Computed values

formula, symmetry, system, method, result, lab value
H5 K1 Rb4, R-3m, -3% biaxial strain in the (0001) plane, DFT (r2SCAN), lattice parameter along the a axis 4.069 Å; lattice parameter c 52.45 Å; density ρ 2.558 g cm⁻³; ⟨dNN⟩ 2.918 Å; shortest bond length from K to its first coordination sphere 2.850 Å; longest K bond length in the first coordination shell 2.850 Å, -
Mg1 O2, Pa-3, -, DFT (r2SCAN), lattice parameter along the a axis 4.826 Å; density ρ 3.327 g cm⁻³; ⟨dNN⟩ 1.689 Å; mean shortest distance from O to any other atom 1.497 Å, "density = 3.3 g/cm³; Mg1 O2 (Pa-3): a = 4.839 Å (nanostructure, powder XRD matched to a JCPDF card)"
Mg2 Ni1 Rh1, P4/mmm, -, DFT (r2SCAN), lattice parameter along the a axis 4.273 Å; lattice parameter c 3.114 Å; density ρ 6.140 g cm⁻³; ⟨dNN⟩ 2.644 Å; average distance between Mg and its 8 nearest neighbours 2.644 Å, -
Se1 Zn1, P3m1, +2% biaxial strain in the (0001) plane, DFT (r2SCAN), lattice parameter along the a axis 4.083 Å; lattice parameter c 25.92 Å; density ρ 5.125 g cm⁻³; ⟨dNN⟩ 2.460 Å; shortest bond length from Se to its first coordination sphere 2.457 Å; longest Se bond length in the first coordination shell 2.484 Å, unstrained Se1 Zn1 (F-43m): density = 5.27 g/cm³ (300 K)
wolframite-type ScTaO4, -, -1% uniaxial strain along [010], DFT (r2SCAN), lattice parameter along the a axis 4.830 Å; b-axis length 5.633 Å; lattice parameter c 5.116 Å; density ρ 6.920 g cm⁻³; ⟨dNN⟩ 1.952 Å; shortest bond length from Sc to its first coordination sphere 2.077 Å, -
As3 In7 P2 Sb2, R3m, -, DFT (r2SCAN), lattice parameter along the a axis 4.369 Å; lattice parameter c 75.08 Å; density ρ 5.355 g cm⁻³; ⟨dNN⟩ 2.636 Å, -
O4 Sn1 Zr1, I-4m2, +1.6% biaxial strain in the (001) plane, DFT (r2SCAN), lattice parameter along the a axis 4.037 Å; lattice parameter c 10.54 Å; density ρ 5.297 g cm⁻³; ⟨dNN⟩ 2.082 Å; shortest bond length from Zr to its first coordination sphere 2.091 Å; longest Zr bond length in the first coordination shell 2.156 Å, -
Cr3 Ir1, Pm-3n, -, DFT (r2SCAN), lattice parameter along the a axis 4.611 Å; density ρ 11.79 g cm⁻³; ⟨dNN⟩ 2.374 Å, a = 4.678 Å (A15)